DFT results

Crystal  Space group  System  Theory  Remark  Result  observed
monoclinic AgInTe2O8  C2/m  (001) in-plane biaxial strain of +3%, no out-of-plane cell relaxation  r2SCANh  -  calculated VBM–CBM gap 1.33 eV  -
monoclinic La2Al2SeS3  Pm  -  hybrid DFT (HSE06)  -  formation enthalpy -1.59 eV/atom  -
tetragonal ordered Mo0.5W0.5Se3  P4/n  -  DD-r2SCANH  -  calculated minimum direct energy gap 1.346 eV  -
monoclinic Sb2SeTe2  C2/m  -  rVV10  -  calculated VBM–CBM gap 0.00 eV  Sb2SeTe2 (R-3m): band gap = 0.34 eV (296 K, optical transmission)
tetragonal Ag2CdZrTe4  I-42m  -  DFT (PBEsol)  -  harmonic mean of the directional hole effective masses 0.783 m_0; G_VRH 7.02 GPa; modulus of elasticity (Hill average) 20.03 GPa; elastic constant C11 53.38 GPa; elastic constant C12 45.14 GPa  -
rhombohedral LaSr4  R-3m  -  hybrid DFT (HSE06)  -  atomic volume 51.2 Å3/atom  -
orthorhombic Ir6Zn3ZrAl2  Immm  (100) plane strained biaxially by -0.75%  hybrid DFT (HSE06)  -  calculated VBM–CBM gap 0.00 eV  -
trigonal HfZrMoTe6  P3m1  -  HSE12s+SOC  -  calculated VBM–CBM gap 0.00 eV  -
monoclinic lutetium oxide  C2/m  -  PET-OMat-S (machine-learned potential)  -  lowest ω_opt(Γ) (< 0 if imaginary) 66.96 1/cm  -
cubic TaWCr2  Fm-3m  -  hybrid DFT (HSE06)  doubtful: it includes the strain energy of another functional's geometry  formation enthalpy 0.45 eV/atom  -
tetragonal ZrRh2Cu  P4/mmm  -  r2SCAN+SOC  -  atomic volume 14.8 Å3/atom  -
rhombohedral BSiSbN4  R3  -  MS0  -  harmonic mean of the directional hole effective masses 1.545 m_0  -
TaMo3Se7Te  P3m1  at 1.5 GPa  optB86b-vdW  -  density of states within about 0.4 eV of the Fermi energy 0.239 states/eV per atom  -
trigonal CMo2  P-3m1  (10-10) plane strained biaxially by +0.75%  hybrid DFT (HSE06)  -  density of states within about 0.2 eV of the Fermi energy 0.388 states/eV per atom; average band velocity magnitude at EF 7.605 10⁵ m/s; strain energy 2.766 meV per atom; average in-plane normal stress (+ tensile, − compressive) 4.676 GPa  -
InGaAl2P4  Cm  -4.5% biaxial strain in the (001) plane, other dimensions held  DFT (PBEsol)  -  lowest ω_opt(Γ) (< 0 if imaginary) 46.52 1/cm; ⟨ε∞⟩ 9.285; polarization-averaged long-wavelength refractive index 3.047  -
tetragonal AcSBr  P4/nmm  under uniaxial strain of +1.2% in the [001] direction  hybrid DFT (HSE06)  -  atomic volume 32.1 Å3/atom  -
orthorhombic strontium orthogermanate  Ama2  (010) plane strained biaxially by -1%  DFT (r2SCAN)  -  calculated minimum direct energy gap 3.941 eV  -
Sr2CuIrIn4  Amm2  -  PET-OMat-S (machine-learned potential)  -  atomic volume 24.7 Å3/atom  -
orthorhombic BaCa2S3  Immm  -  DFT (r2SCAN)  -  formation enthalpy -2.32 eV/atom  -
Zr4In2BC  P-3m1  -  DFT (PBEsol)  -  formation enthalpy -0.62 eV/atom  -
Zr2SiN  R-3m  -  PET-OMAD-S (machine-learned potential)  -  elastic constant C44 60.63 GPa; ν_VRH 0.336; longitudinal sound velocity vl (polycrystalline) 6.225 km/s; polycrystalline shear wave velocity 3.094 km/s; Debye characteristic temperature from elastic data 417.8 K  -
Nb4AlSnC2  P-6m2  -  DFT (PBEsol)  -  room-temperature resistivity 22.2 uOhm cm  -
FeCo2Zn  Fm-3m  -  DFT (r2SCAN)  -  density of states within about 0.2 eV of the Fermi energy 0.853 states/eV per atom; average band velocity magnitude at EF 3.046 10⁵ m/s; spin polarization P close to the Fermi level -62.80 %; maximum spin magnetic moment on a single atom 2.887 μB  -
rhombohedral RbBiSTe  R3m  cell parameters taken from CsBiSTe  vdW-DF3-opt2  -  calculated minimum direct energy gap 1.275 eV  -